Calculations on monoclinic Mo3W4 (space group #12) with PBE yield a density of states within about 0.2 eV of the Fermi level of 0.533 states/eV per atom.
Calculations on Ni2In-type Co2Ge (pressure: 4.5 GPa) with PBEsol yield a density of states within about 0.2 eV of the Fermi level of 0.986 states/eV per atom.
With LDA, we obtain for tetragonal ordered Cd0.5Zn0.5O (space group #123) (pressure: 1 GPa) a density of states within about 0.2 eV of the Fermi level of 0.082 states/eV per atom.
With PBE, we obtain for VOS (space group Cmmm) a density of states within about 0.2 eV of the Fermi level of 0.534 states/eV per atom, a spin polarisation near the Fermi level of 71.30 % and a largest spin moment on one atom of 1.320 μB.
With PBEsol+SOC, we obtain for ScAuGe (space group P63mc) (+1% biaxial strain in the (11-20) plane) (remark: doubtful: the average over energy may be far from the value at the Fermi level itself, and can even change the other way) a density of states within about 0.2 eV of the Fermi level of 0.334 states/eV per atom.
Calculations on hexagonal MnTe (space group #194) (+0.5% biaxial strain parallel to (11-20)) with LDA yield a density of states within about 0.2 eV of the Fermi level of 0.533 states/eV per atom, a mean Fermi velocity of 2.774 10⁵ m/s and a largest spin moment on one atom of 3.510 μB. In experiments on unstrained MnTe (NiAs type, P63/mmc), the ordered moment is 5 μB (for Mn).
Calculations on Fe5Co4Ni (space group P4/mmm) with r²SCAN yield a density of states within about 0.2 eV of the Fermi level of 0.621 states/eV per atom, a spin polarisation near the Fermi level of -58.68 % and a largest spin moment on one atom of 3.061 μB.
With vdW-DF2, we obtain for cubic MoCoBa2O6 (space group #225) (pressure: 5 GPa) a density of states within about 0.2 eV of the Fermi level of 0.478 states/eV per atom, a spin polarisation near the Fermi level of -99.95 % and a largest spin moment on one atom of 2.583 μB. When MoCoBa2O6 (Fm-3m) at ambient pressure is measured, the ordered moment is 2 μB (for Co, 4 K, neutron diffraction).
Calculations on PdAuAl4 (space group R-3m) (at 5 GPa) with PBE yield a density of states within about 0.2 eV of the Fermi level of 0.336 states/eV per atom.
With PBEsol, we obtain for tetragonal TaVC2 (space group #123) a density of states within about 0.2 eV of the Fermi level of 0.493 states/eV per atom, a mean Fermi velocity of 5.294 10⁵ m/s, a shear modulus (Hill average) of 228.0 GPa, a Young's modulus (Hill average) of 555.3 GPa, an elastic constant C11 of 630.6 GPa and an elastic constant C12 of 237.5 GPa.
With PBEsol, we obtain for rhombohedral Mn2NCl (space group #166) (remark: not the ground state) a density of states within about 0.2 eV of the Fermi level of 0.638 states/eV per atom, a mean Fermi velocity of 2.580 10⁵ m/s, a spin polarisation near the Fermi level of -1.78 % and a largest spin moment on one atom of 2.603 μB.
With PBEsol, we obtain for orthorhombic NiPd2Mn (space group #25) a density of states within about 0.2 eV of the Fermi level of 1.221 states/eV per atom, a mean Fermi velocity of 2.265 10⁵ m/s, a spin polarisation near the Fermi level of 4.78 % and a largest spin moment on one atom of 3.509 μB.
Calculations on Sr2TaSnO6 (space group P4/mmm) with optB88-vdW (remark: doubtful) yield a density of states within about 0.2 eV of the Fermi level of 0.106 states/eV per atom.
With optB86b-vdW, we obtain for orthorhombic PbSi2CGe2 (space group #44) (lattice fixed to that of SnSi2CGe2) a density of states within about 0.2 eV of the Fermi level of 0.279 states/eV per atom.
Calculations on orthorhombic TiSnPb2S6 (space group #25) with r²SCAN yield a density of states within about 0.2 eV of the Fermi level of 0.073 states/eV per atom.
Calculations on monoclinic TaHfSr2O6 (space group #12) with LDA yield a density of states within about 0.2 eV of the Fermi level of 0.212 states/eV per atom.
With r2SCAN+D3(BJ), we obtain for In2SbAlAs4 (space group P3m1) (remark: doubtful) a density of states within about 0.2 eV of the Fermi level of 0.094 states/eV per atom.
Calculations on a sheet of NbSe2 (+2.4% biaxial strain in its plane) with GFN1-xTB (tight binding) yield a density of states within about 0.2 eV of the Fermi level of 1.609 states/eV per atom, an energy relative to the unstrained cell of 6.027 meV/atom and a mean in-plane stress, positive in tension of 1.298 N/m.
With PBEsol, we obtain for monoclinic V3Se4 (space group #12) (+1% biaxial strain parallel to (001)) a density of states within about 0.2 eV of the Fermi level of 0.503 states/eV per atom, a spin polarisation near the Fermi level of 15.00 %, a largest spin moment on one atom of 1.657 μB, an energy relative to the unstrained cell of 1.594 meV/atom and a mean in-plane stress, positive in tension of 1.790 GPa.
Calculations on TiMoRe2 (space group Fm-3m) with SCAN yield a density of states within about 0.2 eV of the Fermi level of 0.289 states/eV per atom and a mean Fermi velocity of 4.536 10⁵ m/s.
With AM05, we obtain for B20 NiSi (space group P213) a density of states within about 0.2 eV of the Fermi level of 0.346 states/eV per atom.
Calculations on tetragonal Nb2S5 (space group #139) (pressure: 2 GPa) with r²SCAN yield a density of states within about 0.2 eV of the Fermi level of 0.403 states/eV per atom.
With AM05, we obtain for cubic PtSi (space group #221) a density of states within about 0.2 eV of the Fermi level of 0.325 states/eV per atom and a mean Fermi velocity of 9.771 10⁵ m/s.
Calculations on trigonal SnSi2Ge3 (space group #156) (+2% biaxial strain parallel to (0001)) with PBEsol yield a density of states within about 0.2 eV of the Fermi level of 0.043 states/eV per atom, an energy relative to the unstrained cell of 8.588 meV/atom and a mean in-plane stress, positive in tension of 2.853 GPa.
Calculations on tetragonal Cd4La (space group #139) (+5.4% [100]/[001] shear strain) with r²SCAN yield a density of states within about 0.2 eV of the Fermi level of 0.698 states/eV per atom, an energy relative to the unstrained cell of 5.708 meV/atom and a shear stress of 1.358 GPa.
Calculations on rock-salt VC (space group #225) with PBE yield a density of states within about 0.2 eV of the Fermi level of 0.567 states/eV per atom, a mean Fermi velocity of 4.642 10⁵ m/s, a shear modulus (Hill average) of 216.8 GPa, a Young's modulus (Hill average) of 526.5 GPa, an elastic constant C11 of 649.1 GPa and an elastic constant C12 of 136.3 GPa. In experiments on it, the shear modulus is 159 GPa and the Young's modulus is 430 GPa (polycrystal, ultrasonic).
With WC, we obtain for In2Ga2SbBi3 (space group Pm) (remark: doubtful) a density of states within about 0.2 eV of the Fermi level of 0.277 states/eV per atom.
Calculations on MoCrSe6 (space group Pm) (at 3 GPa) with r²SCAN yield a density of states within about 0.2 eV of the Fermi level of 0.273 states/eV per atom.
With PBE+D3(BJ), we obtain for monoclinic Ga2Sb2Se3Te3 (space group #8) (remark: doubtful) a density of states within about 0.2 eV of the Fermi level of 0.132 states/eV per atom.
With MS2, we obtain for rock-salt CrN (remark: not the ground state) a density of states within about 0.2 eV of the Fermi level of 0.308 states/eV per atom, a mean Fermi velocity of 2.632 10⁵ m/s, a spin polarisation near the Fermi level of 67.89 % and a largest spin moment on one atom of 2.741 μB. Experiment gives it an ordered moment of 2.4 μB (for Cr, in the orthorhombic phase below the Néel point, by neutron diffraction).
With rSCAN, we obtain for Bi2RuAlO6 (space group R3) (on the lattice of Bi2RuScO6) a density of states within about 0.2 eV of the Fermi level of 0.422 states/eV per atom, a spin polarisation near the Fermi level of -99.99 % and a largest spin moment on one atom of 0.765 μB.
Calculations on tetragonal CoTaZrSi2 (space group #119) (-3% biaxial strain parallel to (001)) with PBEsol yield a density of states within about 0.2 eV of the Fermi level of 0.787 states/eV per atom, a spin polarisation near the Fermi level of 6.47 % and a largest spin moment on one atom of 1.060 μB.